Within GAM, the (010) surface of MgSc5Se6 in C2/m (17.2 Å film) is found to have a workfunction of 3.04 eV.
A neutral Ag vacancy in Ca2NiAgC in P4/mmm (30-atom cell) was studied in HISS, where its DOS near E<sub>F</sub> (about ±0.4 eV) equals 0.289 states/eV per atom.
Within DFT-PBEsol, neutral H at an interstitial site in tetragonal indium monobismuthide (InBi) in I4/m (24-atom cell, In-rich) is found to have a formation enthalpy of 0.54 eV.
A neutral Th-on-K antisite (4-fold site) in K4ThO4 in C2/m (27-atom cell) was studied in DFT-r2SCAN (remark: doubtful), where its total magnetization of the cell equals 1 Bohr magnetons.
Within HSE03, a sheet of SbAt3 in R-3 (2 layers) is found to have an EA of 4.11 eV.
Within DFT-HSE06, monoclinic Ba<sub>2</sub>SiSe<sub>4</sub> in P2<sub>1</sub>/m is found to have a theoretical band-gap energy of 3.31 eV.
Within DFT-r2SCAN, the (100) face of tetragonal MgTi<sub>2</sub>Ir<sub>2</sub> in P4/mbm (11.1 Å film) is found to have a workfunction of 3.95 eV.
Within optB88-vdW, the (110) face of tetragonal Sc<sub>4</sub>TiN<sub>5</sub> in I4/mmm (8.8 Å film) is found to have a DOS near E<sub>F</sub> (about ±0.2 eV) of 0.158 states/eV per atom.
Within r²SCAN+SOC, a neutral Zn vacancy (site 2 of 3) in tetragonal Zr<sub>4</sub>NbZn<sub>5</sub> in P4/mmm (40-atom cell) is found to have a DOS near E<sub>F</sub> (about ±0.4 eV) of 0.546 states/eV per atom.
Within DFT-r2SCAN, a neutral Cd-on-Pb antisite (site 2 of 2) in Pb3Cd2S5 in C2/m (30-atom cell) is found to have a mean outward displacement of first-shell atoms from the defect site of -0.160 angstrom and a largest host-atom relaxation distance of 0.176 angstrom.
Within DFT-HSE06, tetragonal PoGa<sub>2</sub>Se<sub>4</sub> in I4/m is found to have a theoretical band-gap energy of 2.14 eV.
tetragonal LiCu<sub>3</sub>Cl<sub>4</sub> in I-42m was studied in SOGGA, where its harmonic mean of the directional hole effective masses equals 1.253 m0 and its median of the optical transition energies equals 7.849 eV.
The (100) face of tetragonal MnFeHfSi<sub>2</sub> in I-4m2 (7.4 Å film) was studied in DFT-HSE06 (remark: doubtful), where its workfunction equals 4.56 eV.
A neutral As vacancy (site 1 of 2) in orthorhombic cadmium diarsenide (CdAs<sub>2</sub>) in Pna2<sub>1</sub> (24-atom cell, Cd-rich) was studied in DFT-PBEsol, where its formation enthalpy equals 1.64 eV.
Within MACE-MPA-0 (machine-learned potential), monoclinic La<sub>5</sub>PbSiO<sub>12</sub> in C2 is found to have a V/N of 15.7 Å^3/atom.
The (10-10) face of hexagonal Au<sub>5</sub>Ag in P-62m (17.2 Å film) was studied in r²SCAN+SOC, where its workfunction equals 5.00 eV.
BaSrSi4 in P2/m was studied in TPSS, where its DOS near E<sub>F</sub> (about ±0.4 eV) equals 0.250 states/eV per atom.
Within DFT-HSE06, the (10-10) face of hexagonal Y<sub>3</sub>PdIn<sub>2</sub>Al<sub>3</sub> in P-62m (6.2 Å film) is found to have a workfunction of 3.44 eV.
tetragonal ordered ScRu<sub>2</sub>Ga<sub>0.5</sub>Al<sub>0.5</sub> in P4/mmm was studied in TM, where its DOS near E<sub>F</sub> (about ±0.4 eV) equals 1.014 states/eV per atom.
In experiments on BiNbO4 (P-1), the optical gap is 3.36 eV (at an unstated temperature, by diffuse reflectance, on a polycrystal). Within DFT-HSE06, Bi-site Sr (6-fold site) in triclinic bismuth orthoniobate (BiNbO<sub>4</sub>) in P-1 (1 in 4) is found to have a theoretical maximum bandgap in the neighbourhood of the Fermi energy of 2.365 eV, a theoretical gap between the highest occupied and lowest unoccupied levels of 0.821 eV, a total magnetization of the cell of 1 Bohr magnetons and a largest single-site spin moment (m<sub>max</sub>) of 0.196 Bohr magnetons.
rhombohedral TiPd<sub>4</sub>Al<sub>3</sub> in R-3m was studied in EAM (force field), where its lowest optical phonon frequency at Γ (imaginary shown as negative) equals 62.69 cm-1.
The (110) face of triclinic iron tetranitride (FeN<sub>4</sub>) in P-1 (3.6 Å film) was studied in HSEsol, where its theoretical band-gap energy equals 0.99 eV.
A freestanding sheet of triclinic NiCO<sub>5</sub> in P1 (1 layer) was studied in r²SCAN+rVV10, where its cleavage energy E<sub>cl</sub> equals 0.31 J/m².
Within DFT-r2SCAN, monoclinic PdRhRu<sub>12</sub> in P2/m is found to have an enthalpy of formation of 0.12 eV atom⁻¹.
A (10-11)-cut slab of Fe<sub>3</sub>AlGe (about 8 Å thick (on the ordered crystal's own axes), with Zn for the outermost Al) was studied in DFT-PBEsol, where its magnetic moment equals 1.03 Bohr magnetons per atom.
Within PBEsol+DMFT, the (010) face of orthorhombic La<sub>2</sub>Cu<sub>2</sub>O<sub>5</sub> in Pbam (5.2 Å film) is found to have a theoretical band-gap energy of 0.86 eV.
Within vdW-DF-cx, monoclinic Cr<sub>2</sub>Rh<sub>3</sub>Pt<sub>4</sub> in C2/m (remark: not the ground state) is found to have a DOS near E<sub>F</sub> (about ±0.2 eV) of 1.235 states/eV per atom, a spin polarisation in the vicinity of the Fermi level of 26.50 % and a largest single-site spin moment (m<sub>max</sub>) of 2.203 Bohr magnetons.
Within PET-OMat-S (machine-learned potential), hexagonal ScNi<sub>2</sub>Sb in P6<sub>3</sub>/mmc is found to have an enthalpy of formation of -0.58 eV atom⁻¹.
A neutral F vacancy in cubic HfVF<sub>6</sub> in Fm-3m (32-atom cell, from the pure elements) was studied in r²SCAN+D3(BJ)-ATM, where its formation enthalpy equals 6.72 eV.
tetragonal Ta<sub>4</sub>VC<sub>5</sub> in I4/mmm was studied in GAM, where its DOS near E<sub>F</sub> (about ±0.4 eV) equals 0.424 states/eV per atom.
Within DFT-PBEsol, tetragonal BaMgZr<sub>2</sub>O<sub>6</sub> in I-42m is found to have an effective mass of electrons of 1.01 m0.
monoclinic BaSiSe<sub>3</sub> in C2/m was studied in PET-OMAD-S (machine-learned potential), where its enthalpy of formation equals -1.13 eV atom⁻¹.